Computed values

Calculations on LaCuGa3 [Fmm2] with LDA yield a volume per atom of 18.2 Å³/atom. In the lab, LaCuGa3 (I4mm) shows a volume of 19.17 Å³/atom (293 K, diffraction).